When strontium magnesium tungstate (Fm-3m) is calculated with PBEsol, the lattice constant a is 7.901 Å, the density is 6.456 g/cm³ and the mean distance to the nearest neighbour is 2.105 Å. When Ru2Al9 (P21/c) (at 6 GPa) is calculated with PBE, the lattice constant a is 6.226 Å, the lattice constant b is 6.443 Å, the lattice constant c is 8.626 Å, the density is 4.300 g/cm³, the mean distance to the nearest neighbour is 2.488 Å and the shortest distance from Ru to its first shell of neighbours is 2.443 Å. When LiAgFeTe2 (C2/m) (at 3 GPa) is calculated with PBEsol (remark: not the ground state), the lattice constant a is 7.467 Å, the lattice constant b is 7.495 Å, the lattice constant c is 5.267 Å, the density is 6.039 g/cm³, the mean distance to the nearest neighbour is 2.640 Å and the shortest distance from Li to its first shell of neighbours is 2.645 Å. When CoPbSn2 (Cmce) is calculated with PBE, the lattice constant a is 17.47 Å, the lattice constant b is 6.389 Å and the lattice constant c is 6.425 Å. When α-silicon nitride (P31c) (-0.8% uniaxial strain along [0001]) is calculated with PBEsol, the lattice constant a is 7.788 Å, the lattice constant c is 5.590 Å, the density is 3.173 g/cm³, the mean distance to the nearest neighbour is 1.729 Å, the shortest distance from N to its first shell of neighbours is 1.722 Å and the longest distance from N to its first shell of neighbours is 1.749 Å. Experimentally, unstrained Si3N4 (α, P31c) has a = 7.759, c = 5.613 Å and a density of 3.19 g/cm³. When alpha-calcium is calculated with PBEsol, the lattice constant a is 5.456 Å, the density is 1.639 g/cm³ and the mean distance to the nearest neighbour is 3.858 Å. In the lab, it shows a = 5.58 Å and a density of 1.55 g/cm³ (α, 300 K). We ran PBE on Ti3CoPd2Ge3 (Amm2) and found that its lattice constant a is 3.736 Å, its lattice constant b is 11.45 Å, its lattice constant c is 6.381 Å, its density is 7.703 g/cm³, its mean distance to the nearest neighbour is 2.495 Å and its shortest distance from Ti to its first shell of neighbours is 2.646 Å. When Pd2Ni2GeSi3 (Pm) (-0.75% biaxial strain in the (001) plane) is calculated with PBEsol, the lattice constant a is 5.368 Å, the lattice constant b is 3.381 Å, the lattice constant c is 5.939 Å, the density is 7.505 g/cm³, the mean distance to the nearest neighbour is 2.342 Å and the shortest distance from Ge to its first shell of neighbours is 2.327 Å. When HfCoNi2Si4 (Pm) (at 10 GPa) is calculated with PBEsol, the lattice constant a is 5.013 Å, the lattice constant b is 3.565 Å, the lattice constant c is 5.555 Å, the density is 7.970 g/cm³, the mean distance to the nearest neighbour is 2.278 Å and the shortest distance from Si to its first shell of neighbours is 2.157 Å. When beta-brass (CuZn) is calculated with PBEsol, the lattice constant a is 2.914 Å, the density is 8.648 g/cm³ and the mean distance to the nearest neighbour is 2.524 Å. Experiment gives it a = 2.94 Å (β', B2, phase below 450 °C) and a density of 8.32 g/cm³ (zhanghengite, calculated from X-ray cell). We ran PBE on TiCuAl4 (Amm2) (+1% biaxial strain in the (001) plane) and found that its lattice constant a is 3.905 Å, its lattice constant b is 3.982 Å, its lattice constant c is 11.88 Å, its density is 3.945 g/cm³, its mean distance to the nearest neighbour is 2.734 Å and its shortest distance from Ti to its first shell of neighbours is 2.791 Å. We ran PBE+D3(BJ) on NbW2MoSe8 (Imm2) (at 1.5 GPa) and found that its lattice constant a is 3.299 Å, its lattice constant b is 24.84 Å, its lattice constant c is 5.718 Å, its density is 8.423 g/cm³, its mean distance to the nearest neighbour is 2.536 Å and its shortest distance from Nb to its first shell of neighbours is 2.557 Å. When Sr2CrAsO6 (Fm-3m) is calculated with PBE+U, the lattice constant a is 7.768 Å. When CsDyMnSe3 (Cmcm) is calculated with PBE, the lattice constant a is 4.214 Å, the lattice constant b is 16.25 Å and the lattice constant c is 11.08 Å. We ran PBE on GdMn2Sb2 (P-3m1) and found that its lattice constant a is 4.442 Å, its lattice constant c is 7.300 Å, its density is 6.798 g/cm³, its mean distance to the nearest neighbour is 2.806 Å, its shortest distance from Mn to its first shell of neighbours is 2.721 Å and its longest distance from Mn to its first shell of neighbours is 2.744 Å. We ran PBE on Mg2Cd2Se3Te (P3m1) (+1.2% biaxial strain in the (0001) plane) and found that its lattice constant a is 4.458 Å, its lattice constant c is 14.17 Å, its density is 4.344 g/cm³, its mean distance to the nearest neighbour is 2.656 Å, its shortest distance from Te to its first shell of neighbours is 2.772 Å and its longest distance from Te to its first shell of neighbours is 2.865 Å. When RuCoNi2Si8 (P2/m) (-4.5% biaxial strain in the (001) plane) is calculated with PBE, the lattice constant a is 7.038 Å, the lattice constant b is 3.655 Å, the lattice constant c is 6.462 Å, the density is 5.286 g/cm³, the mean distance to the nearest neighbour is 2.312 Å and the shortest distance from Si to its first shell of neighbours is 2.292 Å. We ran PBE+D3(BJ) on W3ReS2Se6 (Pm) (+1% biaxial strain in the (001) plane) and found that its lattice constant a is 5.662 Å, its lattice constant b is 3.251 Å, its lattice constant c is 12.58 Å, its density is 9.147 g/cm³, its mean distance to the nearest neighbour is 2.487 Å and its shortest distance from S to its first shell of neighbours is 2.421 Å. We ran PBE on TiMn2 (P63/mmc) (-2% biaxial strain in the (0001) plane) and found that its lattice constant a is 4.634 Å, its lattice constant c is 7.965 Å, its density is 7.072 g/cm³, its mean distance to the nearest neighbour is 2.436 Å, its shortest distance from Ti to its first shell of neighbours is 2.723 Å and its longest distance from Ti to its first shell of neighbours is 2.967 Å. In experiments on unstrained TiMn2 (C14, P63/mmc), a = 4.825, c = 7.917 Å. We ran PBEsol on InGaNAs (R3m) and found that its lattice constant a is 3.754 Å, its lattice constant c is 18.51 Å, its density is 6.032 g/cm³ and its mean distance to the nearest neighbour is 2.129 Å. When 8H-silicon carbide (P63mc) (-1.5% biaxial strain in the (0001) plane) is calculated with PBE, the lattice constant a is 3.054 Å, the lattice constant c is 20.34 Å, the density is 3.243 g/cm³, the mean distance to the nearest neighbour is 1.877 Å, the shortest distance from C to its first shell of neighbours is 1.876 Å and the longest distance from C to its first shell of neighbours is 1.902 Å. Experimentally, unstrained SiC (4-layer polytype, P63mc) has a density of 3.2 g/cm³ (ceramic, sintered, mixed 4H/6H, powder with 1.69 wt% O). Experimentally, unstrained SiC (8H, P63mc) has a = 3.078, c = 20.108 Å. When Sc4Al3N7 (R-3m) is calculated with r2SCAN, the lattice constant a is 3.058 Å, the lattice constant c is 52.30 Å, the density is 4.221 g/cm³, the mean distance to the nearest neighbour is 2.143 Å, the shortest distance from Al to its first shell of neighbours is 2.091 Å and the longest distance from Al to its first shell of neighbours is 2.111 Å. We ran r2SCAN on Pb4SnS3Te2 (I4mm) and found that its lattice constant a is 4.376 Å, its lattice constant c is 31.01 Å, its density is 7.264 g/cm³ and its mean distance to the nearest neighbour is 2.937 Å. We ran PBE on magnesite (magnesium carbonate) (R-3c) and found that its lattice constant a is 4.685 Å, its lattice constant c is 15.18 Å, its density is 2.912 g/cm³, its mean distance to the nearest neighbour is 1.463 Å, its shortest distance from C to its first shell of neighbours is 1.297 Å and its longest distance from C to its first shell of neighbours is 1.297 Å. In the lab, it shows a = 4.635, c = 15.034 Å (magnesite, 298 K, X-ray powder diffraction) and a density of 3.05 g/cm³ (magnesite, approximate, natural mineral). When BNbO4 (I41/amd) is calculated with r2SCAN, the lattice constant a is 6.238 Å, the lattice constant c is 5.474 Å, the density is 5.229 g/cm³ and the mean distance to the nearest neighbour is 1.564 Å. Experimentally, it has a = 6.214, c = 5.476 Å (diffraction) and a density of 5.27 g/cm³ (zircon type, X-ray density). We ran PBEsol on ZrTi3Si8 (C222) (+2% uniaxial strain along [100]) and found that its lattice constant a is 8.469 Å, its lattice constant b is 8.623 Å, its lattice constant c is 4.834 Å, its density is 4.324 g/cm³, its mean distance to the nearest neighbour is 2.544 Å and its shortest distance from Si to its first shell of neighbours is 2.515 Å. We ran r2SCAN on Ga2AlPAs2 (P3m1) (+1.5% biaxial strain in the (11-20) plane) and found that its lattice constant a is 3.998 Å, its lattice constant c is 9.846 Å, its density is 4.279 g/cm³, its mean distance to the nearest neighbour is 2.425 Å, its shortest distance from Ga to its first shell of neighbours is 2.398 Å and its longest distance from Ga to its first shell of neighbours is 2.475 Å. When Zn2GeSiN4 (Pc) (-3% biaxial strain in the (010) plane) is calculated with PBEsol, the lattice constant a is 4.956 Å, the lattice constant b is 5.456 Å, the lattice constant c is 7.877 Å, the density is 5.757 g/cm³, the mean distance to the nearest neighbour is 1.809 Å and the shortest distance from Zn to its first shell of neighbours is 1.972 Å. When WMoSeSTe2 (P3m1) (-0.8% uniaxial strain along [11-20]) is calculated with rev-vdW-DF2, the lattice constant a is 3.380 Å, the lattice constant c is 13.34 Å, the density is 8.171 g/cm³, the mean distance to the nearest neighbour is 2.569 Å, the shortest distance from Mo to its first shell of neighbours is 2.437 Å and the longest distance from Mo to its first shell of neighbours is 2.729 Å. We ran PBEsol on Ag4PdNiSn2 (Pm) (+1% biaxial strain in the (001) plane) and found that its lattice constant a is 5.092 Å, its lattice constant b is 4.629 Å, its lattice constant c is 5.683 Å, its density is 10.34 g/cm³, its mean distance to the nearest neighbour is 2.773 Å and its shortest distance from Sn to its first shell of neighbours is 2.722 Å. We ran PBE+D3(BJ) on AgSbCl4 (C2/m) (+1% biaxial strain in the (100) plane) and found that its lattice constant a is 11.72 Å, its lattice constant b is 3.982 Å, its lattice constant c is 7.060 Å, its density is 3.797 g/cm³, its mean distance to the nearest neighbour is 2.676 Å and its shortest distance from Cl to its first shell of neighbours is 2.640 Å. We ran PBEsol on Al4P2BiSb (Pmm2) (-1.2% uniaxial strain along [010]) and found that its lattice constant a is 4.134 Å, its lattice constant b is 8.167 Å, its lattice constant c is 5.898 Å, its density is 4.174 g/cm³, its mean distance to the nearest neighbour is 2.478 Å and its shortest distance from Bi to its first shell of neighbours is 2.666 Å.